## CrTaN<sub>2</sub> in R-3m
LAK results
total magnetic moment per atom: 0.47 μB/atom

## antifluorite Rb2Se in Fm-3m
DFT-PBEsol results
bulk elastic modulus: 16 GPa

## Hf<sub>2</sub>CN in R-3m, -0.5% biaxial strain in the (0001) plane
LAK results
calculated VBM–CBM gap: 0.00 eV

## BaSrV<sub>2</sub>S<sub>6</sub> in P-6m2
MACE-MPA-0 (machine-learned potential) results
cell volume per atom: 21.6 Å³ per atom

## NbW<sub>3</sub>Se<sub>8</sub> in P-6m2, +3% biaxial strain in the (0001) plane
rVV10 results
cell volume per atom: 22.8 Å³ per atom

## Ge2SiN4 in P21/m, -2% uniaxial strain along [100]
DFT-PBEsol results
longest Si bond length in the first coordination shell: 1.765 Å
mean lateral strain ε<sub>lat</sub>: 0.604 %

## CoFe in Cmmm, +0.5% uniaxial strain along [001]
DFT-PBEsol results
cell volume per atom: 10.9 Å³ per atom
measured: unstrained CoFe (Pm-3m): volume 11.66 Å³/atom (diffraction)

## BaAu2Se2 in I4/mmm
PET-OMAD-S (machine-learned potential) results
G<sub>Hill</sub>: 18.80 GPa
Hill Young's modulus E<sub>H</sub>: 51.50 GPa
second-order elastic constant C<sub>11</sub>: 102.8 GPa
second-order elastic constant C<sub>12</sub>: 40.64 GPa
second-order elastic constant C<sub>13</sub>: 53.13 GPa
second-order elastic constant C<sub>33</sub>: 92.24 GPa

## K<sub>2</sub>ClBr in R-3m, -2% biaxial strain in the (0001) plane
r2SCAN+rVV10 results
calculated VBM–CBM gap: 5.18 eV

## Y<sub>3</sub>Si<sub>6</sub>N<sub>11</sub> in P4bm, at 1.5 GPa
DFT-r2SCAN results
remark: doubtful
electron band mass: 1.96 m₀

## rock-salt InSe in Fm-3m
DFT-r2SCAN results
remark: doubtful: it includes the strain energy of another functional's geometry
total-energy difference E − E_R3m: 126.7 meV/atom

## Mo<sub>3</sub>WS<sub>8</sub> in Imm2, +1.5% uniaxial strain along [001], other dimensions held
GFN1-xTB (tight binding) results
calculated minimum vertical band gap: 1.401 eV

## Cs<sub>2</sub>PtC<sub>2</sub> in P-3m1, +1.5% uniaxial strain along [0001]
PET-OMat-S (machine-learned potential) results
total energy per atom referenced to zero strain: 5.606 meV/atom
uniaxial normal stress (compression negative): 3.842 GPa

## Cd<sub>2</sub>Sn<sub>2</sub>S<sub>3</sub>Te in P3m1
optB88-vdW results
N(E) within ~0.2 eV of E<sub>F</sub>: 0.064 states/eV per atom

## HfNi<sub>2</sub>Si<sub>2</sub> in I4/mmm
DFT-PBE results
cell volume per atom: 13.6 Å³ per atom

## MgZnO2 in P3m1
SevenNet-0 (machine-learned potential) results
total-energy difference E − E_Cm: -2.35 meV/atom

## Hg<sub>2</sub>SSe in P3m1, +2.4% biaxial strain in the (0001) plane
DFT-PBE results
minimum optical phonon frequency ω<sub>min</sub> at the Γ point (imaginary modes negative): 22.99 cm⁻¹

## Al
DFT-PBEsol results
N(E) within ~0.2 eV of E<sub>F</sub>: 0.381 states/eV per atom
average Fermi velocity: 14.88 10⁵ m/s

## Hf3ZrO8 in P-4m2, +1% biaxial strain in the (110) plane
DFT-PBE results
out-of-plane strain normal to (110): -0.395 %

## D03-ordered Fe<sub>3</sub>Al
PW91 results
cell volume per atom: 11.8 Å³ per atom

## L12 Fe<sub>3</sub>Ge
DFT (LDA) results
total magnetic moment per atom: 1.47 μB/atom
measured: saturation moment per atom 1.65 μB (cubic L1_2 (ε1), 0 K)

## wurtzite InP
GFN1-xTB (tight binding) results
second-order elastic constant C<sub>44</sub>: 20.26 GPa

## YHF in F-43m, at 12 GPa
optB86b-vdW results
N(E) within ~0.2 eV of E<sub>F</sub>: 0.371 states/eV per atom
average Fermi velocity: 4.717 10⁵ m/s

## Y<sub>5</sub>Ni<sub>5</sub>Ga in Cmcm
DFT-PBE results
total magnetic moment per atom: 0.00 μB/atom